Simulation summary

pyrite-type silicon diphosphide / AM05 / calculated bandgap energy: 0.00 eV [observed: SiP2 (phase not stated): band gap 2.0 eV]
rhombohedral BiSbTeSe2 (#160), on the r2SCAN+rVV10 structure / G0W0@r2SCAN / calculated bandgap energy: 0.73 eV [observed: BiSbTeSe2 (alloy, R-3m): band gap 0.16 eV (300 K, onset of infrared transmittance)]
alpha-germanium selenide, on the r2SCAN+rVV10 structure / G0W0@r2SCAN / calculated bandgap energy: 1.54 eV [observed: band gap 1.2 eV (optical)]
orthorhombic Cs2AgVS4 (#70), on the r2SCAN+rVV10 structure / G0W0@r2SCAN / calculated bandgap energy: 2.87 eV
trigonal sodium sulfite (Na2SO3) (#147) / B3LYP / calculated bandgap energy: 6.79 eV
tetragonal scheelite BVO, on the r2SCAN structure / HSE06 with spin-orbit coupling / calculated bandgap energy: 3.10 eV
Cs2AgBiCl6 double perovskite (Fm-3m) / revTPSS / calculated bandgap energy: 1.91 eV [observed: band gap 2.77 eV (double perovskite)]
β-Ga2Se3 (Cc) / HSE06+D3 / calculated bandgap energy: 2.19 eV [observed: band gap 2.04 eV (β, 77 K, indirect, electroabsorption)]
orthorhombic Pb3(B3O7)(NO3) (#62) / r2SCAN+D4 / calculated bandgap energy: 3.50 eV
filled skutterudite CeFe4P12 (Im-3) / HSE06 / calculated bandgap energy: 0.00 eV [observed: optical gap 0.23 eV (filled skutterudite, optical)]
marcasite-type ruthenium diphosphide, on the r2SCAN structure / GLLB-SC / calculated bandgap energy: 0.66 eV [observed: optical gap 0.8 eV (300 K, direct)]
orthorhombic Cs3Cu2I5 (#62) / PBE0 / calculated bandgap energy: 4.42 eV [observed: optical gap 4.25 eV (as the lowest-energy peak, at 10 K, by photoluminescence excitation spectroscopy, on a single crystal)]
cubic perovskite potassium manganese fluoride / HSE06 / calculated bandgap energy: 5.11 eV
GdFe3(BO3)4 (R32), on the r2SCAN+U structure / PBEsol with its own U and V / calculated bandgap energy: 2.49 eV
Na6Si3OS8 (P21/c) / r²SCAN / calculated bandgap energy: 4.12 eV [observed: Na6Si3OS8 (monoclinic): band gap 3.57 eV]
orthorhombic Ca10Ge16B6O51 (#32), on the r2SCAN structure / HSE06 / calculated bandgap energy: 4.95 eV
defect chalcopyrite mercury indium selenide / vdW-DF-cx / calculated bandgap energy: 0.47 eV [observed: band gap 1.45 eV]
orthorhombic Ba2HgS5 (#62), on the r2SCAN+rVV10 structure / LAK / calculated bandgap energy: 2.12 eV
Bi2WO6 (Pca21) / r2SCAN+D3 / calculated bandgap energy: 2.52 eV
monoclinic Zn2MoO4(TeO3) (#4), on the r2SCAN structure / DD-r2SCANH with spin-orbit coupling / calculated bandgap energy: 5.89 eV
cubic lithium zinc nitride (LiZnN) (#216), on the r2SCAN structure / HSE06 with spin-orbit coupling / calculated bandgap energy: 1.90 eV [observed: band gap 1.98 eV (photoacoustic spectroscopy)]
spinel CdCr2S4 (Fd-3m) / B3LYP / calculated bandgap energy: 2.31 eV [observed: optical gap 1.6 eV (spinel, 300 K, approximate)]
tetragonal LiBa4Ga5Se12 (#114), on the r2SCAN+rVV10 structure / LC-ωPBE / calculated bandgap energy: 7.65 eV
monoclinic phosphorus pentaselenide (P2Se5) (#14), on the r2SCAN+rVV10 structure / TASK / calculated bandgap energy: 1.69 eV
monoclinic dipotassium tungstate (K2WO4) (#12) / r2SCAN0 / calculated bandgap energy: 7.33 eV
zincblende magnesium sulfide, on the r2SCAN structure / G0W0@r2SCAN / calculated bandgap energy: 5.55 eV
GaV4S8 (F-43m) / vdW-DF3-opt2 / calculated bandgap energy: 0.00 eV [observed: band gap 0.26 eV (cubic lacunar spinel, single crystal, 300 K, infrared reflectivity)]
CdMoTeO6 (P-421m) / PBE0 / calculated bandgap energy: 5.27 eV [observed: band gap 3.59 eV (tetragonal)]
half-Heusler GdPdBi / HSE06 / calculated bandgap energy: 0.34 eV [observed: band gap 0.07 eV (polycrystal, thermal activation of resistivity above room temperature)]
cadmium tin phosphide chalcopyrite / vdW-DF-cx / calculated bandgap energy: 0.34 eV [observed: band gap 1.17 eV (chalcopyrite, direct, lowest interband transition A)]
orthorhombic Na2ZnSn2S6 (#43) / r2SCANh / calculated bandgap energy: 2.86 eV [observed: band gap 2.71 eV (orthorhombic)]
Ru2Si3 (Pbcn) / optB88-vdW / calculated bandgap energy: 0.53 eV [observed: band gap 0.7 eV (orthorhombic, bulk sample, from intrinsic conduction, high-temperature resistivity)]